Computed values

Within HSE06, the (1 1 0) facet of tetragonal Sr4Mg5La in P4/mmm (d_slab = 11.5 Å) is found to have a mean density of states in a window of roughly ±0.2 eV centred on E_F of 0.883 states/eV per atom. NbS3-I in P-1 was studied in HSE12, where its theoretical widest DOS gap near the Fermi level E_F equals 1.384 eV and its theoretical energy gap between occupied and unoccupied states equals 1.384 eV. As measured, NbS3 (P-1) has a band gap of 1.0 eV (photoconduction edge). Within PBEsol, a neutral P vacancy (site 3 of 4) in Ga2AlNP2 in Cm (36-atom cell, from the pure elements) is found to have a formation enthalpy of 1.0 eV. tetragonal Ce4Cu4O4TeS3 in I4mm was studied in SOGGA, where its largest local magnetic moment (spin contribution) equals 0.868 μ_B. Within r2SCAN+rVV10, Rh incorporated on the Pt sublattice (site 3 of 3) in a sheet of VPt3S2Se6 (with 11.1% rhodium) is found to have a M_tot per cell of 2.002 μ_B and a largest local magnetic moment (spin contribution) of 1.094 μ_B. orthorhombic SrI2 in Pbca was studied in B1WC, where its theoretical widest DOS gap near the Fermi level E_F equals 4.799 eV and its theoretical energy gap between occupied and unoccupied states equals 4.799 eV. The (1 0 0) facet of ST12 Ge (5.9 Å layer with hydrogen surface passivation) was studied in PET-OMat-S (machine-learned potential), where its surface energy referenced to the bulk and molecular H2 equals 0.308 J/m². Within r2SCAN+SOC, the (11-20) facet of rhombohedral ordered Hg0.2Zn0.8Se0.4Te0.6 in R3m (d_slab = 4.2 Å) (remark: doubtful: it includes the strain energy of another functional's geometry) is found to have a specific surface energy of 0.2 J/m².